At the PBEsol level, GeC (space group P63/mmc) shows a formation energy per atom of 1.3 eV/atom. According to revPBE, CuBi (space group R-3m, rhombohedral) (remark: doubtful: it includes the strain energy of another functional's geometry) has a formation energy per atom of 0.3 eV/atom. According to PBE, Tl3AsS3 (space group R3m, rhombohedral) (remark: doubtful: it includes the strain energy of another functional's geometry) has a formation energy per atom of -0.3 eV/atom. According to PBEsol, BaMoSe4 (space group I41/a, tetragonal) has a formation energy per atom of -0.8 eV/atom. According to PBE, V3Sb2Se3 (space group P-62m) (remark: doubtful: it includes the strain energy of another functional's geometry) has a formation energy per atom of -0.1 eV/atom. According to PBEsol, TaSi3C4 (space group P3m1) has a formation energy per atom of 0.0 eV/atom. According to PBEsol, Pb2ZrTiO6 (space group R3m) has a formation energy per atom of -2.5 eV/atom. At the PBE level, Fe3Ni3P2 (space group C2, monoclinic) shows a formation energy per atom of -0.4 eV/atom. At the PBEsol level, TiCu (space group P-6m2, hexagonal) shows a formation energy per atom of 0.1 eV/atom. Experiment gives TiCu (P4/nmm) a formation enthalpy of -22.2 kJ/mol (powder, calorimetry). According to LDA, melonite (NiTe2) has a formation energy per atom of -0.2 eV/atom. In the lab, it shows a formation enthalpy of -21 kcal/mol (298 K). According to PBE, HfWCN (space group P3m1, trigonal) has a formation energy per atom of -0.6 eV/atom. According to PBE+D3(BJ), In8Te3Se3S2 (space group Pm) has a formation energy per atom of -0.4 eV/atom. At the PBEsol level, W2NbCN2 (space group Pm, monoclinic) shows a formation energy per atom of -0.5 eV/atom. According to PBEsol, Zn4SSe3 (space group Pm, monoclinic) has a formation energy per atom of -0.7 eV/atom. According to r2SCAN, Ga2AlBi3 (space group I-4m2, tetragonal) (remark: doubtful: it includes the strain energy of another functional's geometry) has a formation energy per atom of 0.0 eV/atom. At the LDA level, Zr2GeSiO8 (space group Cmm2) (remark: doubtful: it includes the strain energy of another functional's geometry) shows a formation energy per atom of -3.0 eV/atom. According to PBEsol, PtGe (space group P63mc, hexagonal) has a formation energy per atom of -0.2 eV/atom. When PtGe (Pnma) is measured, the formation enthalpy is -0.4705 eV/atom (direct synthesis calorimetry). According to PBEsol, Ga2AlP3 (space group P63mc) has a formation energy per atom of -0.5 eV/atom. At the AM05 level, Ag3SbSe3 (space group R3c) (remark: doubtful: it includes the strain energy of another functional's geometry) shows a formation energy per atom of -0.1 eV/atom. According to r2SCAN+rVV10, WNbSi4 (space group P4/mmm) has a formation energy per atom of -0.4 eV/atom. According to LDA, Al4TeSeS2 (space group Pm) has a formation energy per atom of -0.7 eV/atom. According to LDA, CoNi3GeSi3 (space group Pm, monoclinic) has a formation energy per atom of -0.6 eV/atom. According to MACE-MPA-0 (machine-learned potential), Al3GaO6 (space group R3, rhombohedral) has a formation energy per atom of -2.9 eV/atom. At the PBE level, Si2GeO6 (space group C222) shows a formation energy per atom of -2.4 eV/atom.